Simulation summary

Compound; Space group; Case; Functional; Remark; Result; expt.
In5GaN5As; Cm; -; PBEsol; -; average DOS within approximately ±0.4 eV of the Fermi level 0.077 states/eV per atom; -
WCu6Al5; Cmmm; -; SG4; -; average DOS within approximately ±0.4 eV of the Fermi level 0.390 states/eV per atom; -
Mg2Sc3MnS8; R-3m; under 3 GPa pressure; LDA+SOC; -; "average DOS within approximately ±0.4 eV of the Fermi level 0.269 states/eV per atom; max. atomic spin moment ms 3.430 μB; maximum absolute local orbital moment 0.004 μB"; -
Al6N3P2As; Pmm2; at 8 GPa; PBEsol; -; average DOS within approximately ±0.4 eV of the Fermi level 0.150 states/eV per atom; -
LaMn7O12; Im-3; at 2 GPa; r2SCAN; -; "average DOS within approximately ±0.4 eV of the Fermi level 0.156 states/eV per atom; spin polarization ratio near the Fermi energy 99.82 %; max. atomic spin moment ms 3.898 μB"; LaMn7O12 (C2/m): ordered moment 3.86 μB (for Mn, the largest, on the A-site manganese, at 1.5 K, by neutron diffraction, on a powder)
CaMnRuSi2; I-4m2; up-up-down spin configuration; r2SCAN; -; "average DOS within approximately ±0.4 eV of the Fermi level 0.532 states/eV per atom; spin polarization ratio near the Fermi energy -4.33 %; max. atomic spin moment ms 3.034 μB"; -
Sr2CoO3Cl; P4/nmm; spins alternating (100) planes; HISS; -; "average DOS within approximately ±0.4 eV of the Fermi level 0.184 states/eV per atom; spin polarization ratio near the Fermi energy 26.75 %; max. atomic spin moment ms 1.923 μB"; Sr2CoO3Cl (P4/nmm): ordered moment 2.82 μB (for Co, 3 K, neutron powder diffraction)
Al6PSb5; Pmmm; at 4.5 GPa; r2SCAN; -; average DOS within approximately ±0.4 eV of the Fermi level 0.428 states/eV per atom; -
Sc3Fe2Cu6Ni; R-3m; -; PBEsol; -; "average DOS within approximately ±0.4 eV of the Fermi level 0.793 states/eV per atom; spin polarization ratio near the Fermi energy -21.87 %; max. atomic spin moment ms 2.232 μB"; -
Pd3Fe7; C2/m; spins ferromagnetic; HSE06; -; "average DOS within approximately ±0.4 eV of the Fermi level 0.336 states/eV per atom; spin polarization ratio near the Fermi energy -41.98 %; max. atomic spin moment ms 3.398 μB"; -
TaHf5O12; C2/m; constrained to the TaTi5O12 lattice; r2SCAN; -; average DOS within approximately ±0.4 eV of the Fermi level 0.228 states/eV per atom; -
BaEu2Cu6Al3; C2/m; (010) plane strained biaxially by +1.2%; TM; -; "average DOS within approximately ±0.4 eV of the Fermi level 1.517 states/eV per atom; spin polarization ratio near the Fermi energy 65.58 %; max. atomic spin moment ms 6.454 μB"; -
BaLuP2O8; P-3m1; -; HSE12s+SOC; -; average DOS within approximately ±0.4 eV of the Fermi level 0.600 states/eV per atom; -
CrIr; P4/mmm; -; PBEsol+SOC; -; "average DOS within approximately ±0.4 eV of the Fermi level 1.049 states/eV per atom; max. atomic spin moment ms 0.687 μB; maximum absolute local orbital moment 0.009 μB"; -
orthorhombic perovskite CaVO3; -; under 8 GPa pressure; SOGGA; -; "average DOS within approximately ±0.4 eV of the Fermi level 0.371 states/eV per atom; spin polarization ratio near the Fermi energy 13.48 %; max. atomic spin moment ms 0.238 μB"; -
LiTiPtGa; P-43m; -; LDA (VWN); -; average DOS within approximately ±0.4 eV of the Fermi level 0.453 states/eV per atom; -
Ba2Ir2Al7Tl; P2/m; -; PBEsol; doubtful; average DOS within approximately ±0.4 eV of the Fermi level 0.344 states/eV per atom; -
TaSn2PtTe8; P3m1; -; LDA; -; average DOS within approximately ±0.4 eV of the Fermi level 0.517 states/eV per atom; -
ZrSn3S5Te3; P3m1; at 0.5 GPa; LDA; -; average DOS within approximately ±0.4 eV of the Fermi level 0.269 states/eV per atom; -
Ga5Al3NSb7; Pmm2; -; r2SCAN; -; average DOS within approximately ±0.4 eV of the Fermi level 0.114 states/eV per atom; -
Nb2InSn3; Fdd2; -; PBEsol; -; average DOS within approximately ±0.4 eV of the Fermi level 0.538 states/eV per atom; -
TaTi3V6W2; R-3m; ordered R-3m structure with 50% unlike-atom pairs; HSE06; -; average DOS within approximately ±0.4 eV of the Fermi level 1.275 states/eV per atom; -
Ni7PtAl4; Pm; -; HSE06; -; average DOS within approximately ±0.4 eV of the Fermi level 0.360 states/eV per atom; -
Mn3FeCo2Ni6; Pmm2; (001) plane strained biaxially by +2%; PBEsol; -; "average DOS within approximately ±0.4 eV of the Fermi level 1.264 states/eV per atom; spin polarization ratio near the Fermi energy 11.38 %; max. atomic spin moment ms 2.842 μB; average in-plane stress (tensile positive) 8.275 GPa"; -
CrWFe10; Cm; -; PBEsol; -; average DOS within approximately ±0.4 eV of the Fermi level 1.292 states/eV per atom; -
Sn4S5Se2Te; P3m1; -0.75% uniaxial strain along [11-20]; LDA; -; average DOS within approximately ±0.4 eV of the Fermi level 0.161 states/eV per atom; -
MoSbO5; C2/c; under 4 GPa pressure; r2SCAN; -; average DOS within approximately ±0.4 eV of the Fermi level 0.150 states/eV per atom; -
Ca2Ag2CuNi7; Pm; -; HSE06; -; average DOS within approximately ±0.4 eV of the Fermi level 0.593 states/eV per atom; -
CrPt; P4/mmm; uniaxial [001] strain of -2%; mBEEF; -; "average DOS within approximately ±0.4 eV of the Fermi level 1.008 states/eV per atom; max. atomic spin moment ms 2.856 μB; strain energy Es 5.610 meV/atom; σ_uniaxial (tensile > 0) -5.957 GPa"; unstrained CrPt (CuAu (L1_0) type, P4/mmm): ordered moment 2.24 μB (for Cr, 298 K, neutron diffraction)
PtSiGe; P4/nmm; -; LDA; -; average DOS within approximately ±0.4 eV of the Fermi level 0.345 states/eV per atom; -
TaNb2Ni2Al7; Cm; at 16 GPa; PBEsol; -; average DOS within approximately ±0.4 eV of the Fermi level 0.553 states/eV per atom; -
HfWN2; P-6; -0.8% biaxial strain in the (10-10) plane; r2SCAN; -; "average DOS within approximately ±0.4 eV of the Fermi level 0.150 states/eV per atom; strain energy Es 2.896 meV/atom; average in-plane stress (tensile positive) -4.994 GPa"; -